1. 3R-copper indium oxide, In-site Lu (Lu_In), 1 out of 7: PBEsol a-axis lattice constant 3.326 Å, c lattice constant 17.23 Å, ⟨d⟩ from the doped site to its 6 NNs 2.219 Å, volumetric strain based on volume per atom 0.880 %
2. monoclinic Al₂Ga₄PAs₅ (space group Pm): PBEsol a-axis lattice constant 5.617 Å, cell length b 3.986 Å, c lattice constant 11.96 Å
3. orthorhombic Ga₃InP₃As (space group Amm2): r2SCAN a-axis lattice constant 3.966 Å, cell length b 7.955 Å, c lattice constant 11.26 Å
4. BaSr3Pd (space group Pm-3m), Cs substituting for Ba, 1 in 8: r2SCAN a-axis lattice constant 6.167 Å, ⟨d⟩ from the doped site to its 12 NNs 4.420 Å, volumetric strain based on volume per atom 0.656 %
5. orthorhombic Ge₃C (space group Imm2): r2SCAN a-axis lattice constant 3.634 Å, cell length b 11.97 Å, c lattice constant 6.336 Å, D_calc 5.541 g/cm3, mean NN distance 2.060 Å, minimum interatomic distance 1.628 Å
6. CrAlF6 (space group R-3): r2SCAN a-axis lattice constant 4.911 Å, c lattice constant 12.88 Å
7. Fe5B2Si (space group I4/mcm): r2SCAN a-axis lattice constant 5.544 Å, c lattice constant 10.26 Å; vs measured: a = 5.54, c = 10.32 Å (Cr5B3 type)
8. tetragonal KC (space group I4₁/acd), C-site P (P_C), 1 out of 16: HSE06 a-axis lattice constant 7.696 Å, c lattice constant 14.66 Å, mean distance between the dopant and the closest atom 1.642 Å, volumetric strain based on volume per atom 2.554 %
9. double perovskite OsYBa₂O₆: r2SCAN (remark: not the ground state) a-axis lattice constant 8.376 Å, D_calc 7.344 g/cm3, mean NN distance 2.192 Å, minimum interatomic distance 1.967 Å; vs measured: a = 8.344 Å (cubic ordered double perovskite, 3.5 K, neutron powder diffraction)
10. rhombohedral GeAs₂Te₄ (space group R3̄m), Ge-site W (W_Ge), 1 out of 4: r2SCAN+rVV10 a-axis lattice constant 4.099 Å, c lattice constant 39.91 Å, ⟨d⟩ from the doped site to its 6 NNs 2.784 Å, volumetric strain based on volume per atom -0.346 %
11. Zn₅Au₂Co, slab cut parallel to the (100) plane, ≈8-Å-thick layer, indices in the ordered crystal's lattice basis: PBEsol a-axis lattice constant 3.937 Å, cell length b 14.37 Å, mean NN distance 2.504 Å, separation of the outermost nuclei along the surface normal 6.133 Å
12. Cd2OSe (space group Pnma), Te substituting for Se, 12.5% Te: r2SCAN a-axis lattice constant 6.147 Å, cell length b 3.828 Å, c lattice constant 14.04 Å, ⟨d⟩ from the doped site to its 5 NNs 2.899 Å, volumetric strain based on volume per atom 1.630 %
13. NaYP2O7 (space group P21), Zn substituting for Na, 1 in 4: PBEsol a-axis lattice constant 7.101 Å, cell length b 5.346 Å, c lattice constant 8.704 Å, ⟨d⟩ from the doped site to its 6 NNs 2.599 Å, volumetric strain based on volume per atom 0.373 %
14. orthorhombic silver aluminum selenide (space group Fdd2): HSE06 a-axis lattice constant 8.497 Å, cell length b 8.498 Å, c lattice constant 10.97 Å, D_calc 4.910 g/cm3, mean NN distance 2.466 Å, average distance from Al to its 4 nearest neighbors 2.397 Å; vs measured: AgAlSe2 (chalcopyrite, I-42d): density = 5.07 g/cm³ (X-ray)
15. Mg2In9Ga (space group P4/mmm): r2SCAN a-axis lattice constant 4.550 Å, c lattice constant 14.05 Å
16. trigonal Zn₈SSe₇ (space group P3m1), Se-site P (P_Se) (site 3 of 7), 1 out of 21: r2SCAN a-axis lattice constant 3.960 Å, c lattice constant 26.17 Å, ⟨d⟩ from the doped site to its 4 NNs 2.312 Å, volumetric strain based on volume per atom -0.607 %